Calculated properties

crystal  space group  case  theory  remark  volume [Å^3/atom]  measured
ordered Mg0.5Cd0.5TlF3  No. 123  -  HSE06  -  15.8  -
PdSiTe  No. 29  (100)-plane biaxial strain: +1%  r²SCAN  -  20.5  -
ilmenite TiNiO3  -  -  MACE-MPA-0 (machine-learned potential)  -  10.4  volume 10.11 Å³/atom (diffraction)
YKRb2F6  No. 225  -  r²SCAN  -  20.2  -
AuAgEu2As2  No. 187  -  MACE-MPA-0 (machine-learned potential)  -  24.2  -
C17H22B10  No. 2  P = 1 GPa  r2SCAN+D3(BJ)  -  8.4  C17H22B10 (P-1) at ambient pressure: volume 9.63 Å³/atom (293 K, diffraction)
WZnAl2  Pmm2  -  PET-OMAD-S (machine-learned potential)  -  14.9  -
Ba2Sc2O5  Pbam  -  rigid-ion Morse (force field)  -  15.8  -
ZnCsP  No. 187  uniaxial strain ε = -1.6% along [1-100]  r2SCAN+D3(BJ)  -  27.4  -
Rh3Ti2  No. 71  -  PET-MAD-S 1.6 (machine-learned potential)  -  14.7  -
As2SeOBr2  No. 6  -  r2SCAN+rVV10  -  24.3  -
PtRh2Sc3  No. 123  (001)-plane biaxial strain: -1%  HISS  doubtful: the k-mesh, or the interpolation on it, may be too coarse  16.6  -
MnSr2CdO5  No. 71  -  SevenNet-0 (machine-learned potential)  not the ground state  14.0  -
SrBi2HfO6  R3  -  HSE06  -  15.8  -
VB  No. 141  P = 10 GPa  PBEsol  -  8.6  VB (Cmcm) at ambient pressure: volume 9.16 Å³/atom (295 K, diffraction)
SnNa2MgSe4  No. 82  -  r²SCAN  -  29.4  -
W3Sr2O8  No. 12  (010)-plane biaxial strain: -1.2%  PBEsol  -  13.0  -
CaMn2O3  Cmmm  -  MACE-MPA-0 (machine-learned potential)  -  13.6  -
ordered Sr0.25Ca1.75Ni  No. 1  (100)-plane biaxial strain: +1.5%  MACE-MPA-0 (machine-learned potential)  -  30.5  -
ordered Sn1.5Si0.5Pb  No. 156  -  PET-OMAD-S (machine-learned potential)  -  34.1  -
Si-III  -  uniaxial strain ε = +1.2% along [001]  r²SCAN  -  18.5  unstrained Si (Ia-3): volume 18.26 Å³/atom (diffraction)
Li2NbVTe4  P-6m2  -  r2SCAN-L  -  22.2  -
HgCsSbCl6  No. 149  -  SCAN  -  35.7  -
ordered In0.5Ga1.5NAs  No. 160  P = 8 GPa  optPBE-vdW  -  17.2  -